Task: estimate the SevenNet-l3i5 (machine-learned potential) result for SnGeSb3O10 (space group C2).
Answer: bulk modulus 110 GPa

Task: estimate the PET-MAD-S 1.6 (machine-learned potential) result for Cs2NH5 (space group Cm).
Answer: bulk modulus 9 GPa

Measurements on CaMoO4 (I41/a) find a bulk modulus of 82 GPa (high-pressure X-ray diffraction).
Q: What does GGA-PBEsol give for scheelite-type CaMoO4?
A: The bulk modulus is 82 GPa.

Q: What does GGA-PBEsol give for Sc2ZrN3 (space group Immm)?
A: The bulk modulus is 233 GPa.

Q: What does GGA-PBEsol give for MgCd2ZnO4 (space group Cmmm)?
A: The bulk modulus is 134 GPa.

Task: estimate the MACE-MPA-0 (machine-learned potential) result for Nb2Ru (space group I4/mmm).
Answer: bulk modulus 227 GPa

Task: estimate the PET-OMat-S (machine-learned potential) result for InAl2As3 (space group Pmn2_1).
Answer: bulk modulus 60 GPa

Q: What does GGA-PBEsol give for Y2SnTe4 (space group C2/m)?
A: The bulk modulus is 32 GPa.

Task: estimate the PET-OMat-S (machine-learned potential) result for Sc5PBi3As (space group Imm2).
Answer: bulk modulus 68 GPa

Q: What does GGA-PBEsol give for WTiO4 (space group Pmc2_1)?
A: The bulk modulus is 40 GPa.

Q: What does PET-OMat-S (machine-learned potential) give for Ba3Sr2CaPd3Ag3 (space group C2)?
A: The bulk modulus is 29 GPa.

Task: estimate the r²SCAN result for Mg2Cd2S3Se (space group Pmmm).
Answer: bulk modulus 79 GPa

Task: estimate the MACE-MPA-0 (machine-learned potential) result for MgBi4O8 (space group P-1).
Answer: bulk modulus 77 GPa

Task: estimate the PET-OMat-S (machine-learned potential) result for Pt10In5Ga (space group P2/m).
Answer: bulk modulus 164 GPa

Q: What does rVV10 give for Hf3VSe6Te2 (space group Pm)?
A: The bulk modulus is 34 GPa.

Q: What does r²SCAN give for In3GaTeSeS2 (space group Pm) (remark: doubtful: it relaxed to a cell whose proportions differ from the given one's by over 8%)?
A: The bulk modulus is 19 GPa.

Q: What does PET-OMat-S (machine-learned potential) give for Fe2CoPd3 (space group P4/mmm)?
A: The bulk modulus is 143 GPa.

Q: What does r²SCAN give for Fe6In2Sn3Pb (space group Imm2) (remark: not the ground state)?
A: The bulk modulus is 81 GPa.

Task: estimate the PET-OMat-S (machine-learned potential) result for Ga4Al3P3As4 (space group R3m).
Answer: bulk modulus 68 GPa

Q: What does GGA-PBEsol give for Pb3S2Se (space group C2/c)?
A: The bulk modulus is 57 GPa.

Task: estimate the GGA-PBEsol result for NiCuTe (space group P4/nmm).
Answer: bulk modulus 115 GPa

Task: estimate the PET-OMat-S (machine-learned potential) result for Ag2InGaTe4 (space group I-42m).
Answer: bulk modulus 38 GPa

Task: estimate the HISS result for Y4Ir3Au (space group P4/mmm).
Answer: bulk modulus 127 GPa

Task: estimate the GGA-PBEsol result for BaPdTe (space group I4_1md).
Answer: bulk modulus 60 GPa